Computed values

triclinic C$_{10}$H$_6$Se$_2$ (space group P$\bar{1}$), at 0.5 GPa | r²SCAN+D3(BJ) | cell volume per atom: 11 Å3/atom; vs lab value: C10H6Se2 (P-1) at ambient pressure: volume 12.25 Å³/atom (298 K, diffraction)